DFT results

tetragonal indium monotelluride [I4/mcm] (+2.4% axial strain in the [001] direction) was studied in HSE, where its calculated minimum direct band gap equals 0.467 eV and its optical transition energy (median) equals 3.409 eV. As measured, unstrained InTe (I4/mcm) has a band gap of 0.22 eV (polycrystal, optical absorption).
Within HSE06+D3(BJ), C20H10I8O4 [P-1] (remark: doubtful: it includes the strain energy of another functional's geometry) is found to have a formation enthalpy of -0.1 eV per atom.
Within GGA-PBEsol, rhombohedral CsLaSeTe [R3m] is found to have an average volume per atom of 38 Å^3/atom.
Within r²SCAN, monoclinic Sr2CaGa2As4 [C2/m] is found to have an average volume per atom of 25 Å^3/atom.
Within r²SCAN, LaNiRhSn2 [P4/nmm] (-1.5% biaxial strain in the (001) plane) is found to have an average volume per atom of 21 Å^3/atom.
Within r²SCAN, tetragonal Li3PO4 (lithium phosphate) [I-42m] is found to have an average volume per atom of 9 Å^3/atom. As measured, Li3PO4 (Pnma) has a volume of 9.83 Å³/atom (diffraction).
Within GGA-PBEsol, tetragonal MnPt5Sb [P4/mmm] (at the lattice parameters of MnCu5Sb) is found to have a near-Fermi-level density of states (DOS, window half-width ≈ 0.2 eV) of 0.585 states/eV per atom, a spin polarisation in the vicinity of the Fermi level of 2.94 %, a largest local magnetic moment (spin contribution) of 3.388 Bohr magnetons and an orbital magnetic moment μL of the most magnetic species of 0.057 Bohr magnetons.
Within GGA-PBEsol, Ba2MnTeO6 [P4/mmm] (P4/mmm order with 33% unlike pairs) is found to have a near-Fermi-level density of states (DOS, window half-width ≈ 0.4 eV) of 0.122 states/eV per atom, a spin polarisation in the vicinity of the Fermi level of 41.68 %, a largest local magnetic moment (spin contribution) of 3.072 Bohr magnetons and a total energy with respect to the Fm-3m-ordered phase of 7.608 meV/atom. Experiment gives Ba2MnTeO6 (Fm-3m) an ordered moment of 4.34 μB (for Mn, 2.1 K, neutron powder diffraction).
CdIn2SiO6 [R3] (+3% uniaxial strain along [0001]) was studied in evGW0@r2SCAN, where its calculated minimum direct band gap equals 2.857 eV.
orthorhombic Sc2TaCo [Imm2] ((010) in-plane biaxial strain of +1%) was studied in HSE, where its average volume per atom equals 18 Å^3/atom.
Within GAM, monoclinic C6H4BrNO [P21] is found to have a calculated energy gap of 0.7 eV.
Within HSE, molybdenum trioxide-II [P21/m] (+3% axial strain in the [100] direction) is found to have a calculated energy gap of 3.8 eV. In the lab, unstrained MoO3 (orthorhombic layered, Pnma) shows a band gap of 3.0 eV.